Measurements on Ru (P63/mmc) find a Debye temperature of 600 K (hexagonal).
Task: estimate the DFT-LDA result for ruthenium.
Answer: Debye temperature (elastic) 592.3 K

In the lab, unstrained Sr2Sb2O2S3 (P21/c) shows a band gap of 2.44 eV (powder, diffuse reflectance).
Task: estimate the r2SCAN meta-GGA result for Sr$_{2}$Sb$_{2}$O$_{2}$S$_{3}$ in #12 (+2.4% biaxial strain in the (001) plane, other dimensions held).
Answer: calculated lowest direct band-gap energy E$_{dir}$ 1.397 eV